{"formula": "MoSeTe", "sg": "P63mc, hexagonal", "xc": "r2SCAN meta-GGA", "theoretical min. direct gap [eV]": 1.315}
{"formula": "XeN2O4F2", "sg": "P-1, triclinic", "xc": "DFT-LDA", "theoretical min. direct gap [eV]": 2.209}
{"formula": "2H-BaNiO3", "sg": "P63/mmc", "case": "+2% biaxial strain in the (11-20) plane, other dimensions held", "xc": "HSE06 hybrid DFT", "theoretical min. direct gap [eV]": 3.251, "energy difference ΔE with respect to the unstrained lattice [meV per atom]": 7.465, "mean in-plane stress σ_∥ (positive = tensile) [GPa]": 4.636}
{"formula": "Cu2HgSiTe3S", "sg": "Pc, monoclinic", "xc": "PBEsol+D3(BJ)", "theoretical min. direct gap [eV]": 0.201}
{"formula": "SnBr2", "sg": "Pnma, orthorhombic", "case": "-1.5% uniaxial strain along [001]", "experimental value": "unstrained SnBr2 (Pnma): band gap = 3.4 eV", "xc": "HSE06 hybrid DFT", "theoretical min. direct gap [eV]": 3.190}
{"formula": "HfTiSi2O8", "sg": "I-4m2, tetragonal", "case": "on the lattice of HfSnSi2O8", "xc": "HSE06 hybrid DFT", "theoretical min. direct gap [eV]": 4.111}
{"formula": "Ga6AlPSb6", "sg": "Imm2, orthorhombic", "case": "-3% biaxial strain in the (001) plane, other dimensions held", "xc": "HSE06 hybrid DFT", "theoretical min. direct gap [eV]": 1.133, "hole effective mass m_h* harmonically averaged over directions [m_0]": 0.187, "energy difference ΔE with respect to the unstrained lattice [meV per atom]": 22.24, "mean in-plane stress σ_∥ (positive = tensile) [GPa]": -4.611}
{"formula": "In2HfBr2I4", "sg": "C2/m, monoclinic", "xc": "HSE12s", "theoretical min. direct gap [eV]": 2.889}
{"formula": "Sc2Al2GaN5", "sg": "R-3m, rhombohedral", "xc": "PBEsol0", "theoretical min. direct gap [eV]": 4.159, "VRH shear modulus G [GPa]": 162.3, "Young's modulus (Voigt–Reuss–Hill average) [GPa]": 401.4, "C11 [GPa]": 518.5, "C12 [GPa]": 145.2, "C13 [GPa]": 100.8}
{"formula": "C8H7SbTe2", "sg": "P21, monoclinic", "case": "-1.5% biaxial strain in the (001) plane", "xc": "vdW-DF2", "theoretical min. direct gap [eV]": 0.734}
{"formula": "Zn5SeTe4", "sg": "I-4m2", "xc": "HSE06 hybrid DFT", "theoretical min. direct gap [eV]": 2.038}
{"formula": "Mg3Bi2S2Cl8", "sg": "C2/m, monoclinic", "xc": "PBE0@PBE", "theoretical min. direct gap [eV]": 3.767}
{"formula": "C8H4Cr2S8P2", "sg": "Cmce, orthorhombic", "xc": "mBEEF", "theoretical min. direct gap [eV]": 1.514}
{"formula": "Fr2AsOF5", "sg": "I4mm, tetragonal", "case": "at 3 GPa", "xc": "B3LYP", "theoretical min. direct gap [eV]": 5.506}
{"formula": "AlBN2", "sg": "R3m, rhombohedral", "case": "on the lattice of GaBN2", "xc": "GW (G0W0@HSE06)", "theoretical min. direct gap [eV]": 6.044}
{"formula": "GaBAs2", "sg": "Cm, monoclinic", "xc": "PBEsol+D3", "theoretical min. direct gap [eV]": 0.365}
{"formula": "BN", "sg": "F-43m", "experimental value": "BN (hexagonal (h-BN), P63/mmc): smallest direct gap = 6.4 eV (film, 300 K, photocurrent spectroscopy)", "xc": "HSE06 hybrid DFT", "theoretical min. direct gap [eV]": 10.65, "optical transition energy (median) [eV]": 14.39}
{"formula": "Cu2CdO4", "sg": "I41/a, tetragonal", "case": "+1.5% biaxial strain in the (001) plane", "xc": "HSE06 hybrid DFT", "theoretical min. direct gap [eV]": 1.748, "energy difference ΔE with respect to the unstrained lattice [meV per atom]": 2.226, "mean in-plane stress σ_∥ (positive = tensile) [GPa]": 2.596}
{"formula": "AlInSi2S6", "sg": "P312, trigonal", "xc": "HSE03", "theoretical min. direct gap [eV]": 2.933}
{"formula": "Ca3Ga2O6", "sg": "I4/mmm, tetragonal", "case": "+2% uniaxial strain along [100], other dimensions held", "xc": "HSE06 hybrid DFT", "theoretical min. direct gap [eV]": 3.907, "optical transition energy (median) [eV]": 10.12}
{"formula": "BaCa2ZnSi2O8", "sg": "P-3m1", "xc": "MGGAC", "theoretical min. direct gap [eV]": 5.877}
{"formula": "LiSr2AuO4", "sg": "P4/mmm, tetragonal", "xc": "DFT (PBEsol)", "theoretical min. direct gap [eV]": 1.333}
{"formula": "GeO2", "sg": "Ama2", "experimental value": "GeO2 (rutile, P42/mnm): band gap = 4.68 eV (10 K, optical absorption)", "xc": "HSE06 hybrid DFT", "theoretical min. direct gap [eV]": 5.776, "optical transition energy (median) [eV]": 12.56}
{"formula": "ZnTa2O6", "sg": "C2, monoclinic", "experimental value": "ZnTa2O6 (Pbcn): band gap = 4.36 eV", "xc": "HSE06 hybrid DFT", "theoretical min. direct gap [eV]": 5.685}
{"formula": "CdZn6Se7", "sg": "R3m, rhombohedral", "xc": "GW (G0W0@r²SCAN)", "theoretical min. direct gap [eV]": 2.038}
{"formula": "LiLa2AuO2Te2", "sg": "P-4m2, tetragonal", "case": "on the lattice of LiLa2AuO2Se2", "xc": "HSE06 hybrid DFT", "theoretical min. direct gap [eV]": 2.225, "hole effective mass m_h* harmonically averaged over directions [m_0]": 0.372}
{"formula": "SnPbCd2Br4I4", "sg": "P-1, triclinic", "case": "+2.25% biaxial strain in the (100) plane", "xc": "HSE06 hybrid DFT", "theoretical min. direct gap [eV]": 3.181, "hole effective mass m_h* harmonically averaged over directions [m_0]": 1.200}
{"formula": "Cs2AgAuS2", "sg": "P-6m2", "xc": "LDA+SOC", "remark": "doubtful: the gap is so narrow that the bands may be crossed or inverted", "theoretical min. direct gap [eV]": 0.222}
{"formula": "BeFeSi", "sg": "I4mm, tetragonal", "xc": "r²SCAN0", "theoretical min. direct gap [eV]": 3.047}
{"formula": "Cu2ZnGeSTe3", "sg": "Cm, monoclinic", "case": "-1.2% biaxial strain in the (001) plane", "xc": "HSE06 hybrid DFT", "remark": "doubtful", "theoretical min. direct gap [eV]": 0.690}
{"formula": "Hf2Zr2Se7Te", "sg": "Cm, monoclinic", "xc": "r2SCAN meta-GGA", "remark": "doubtful: the gap is so narrow that the bands may be crossed or inverted", "theoretical min. direct gap [eV]": 0.125}
{"formula": "C7H7IN2O", "sg": "P-1", "case": "at 2 GPa", "xc": "r²SCAN-L", "theoretical min. direct gap [eV]": 3.686}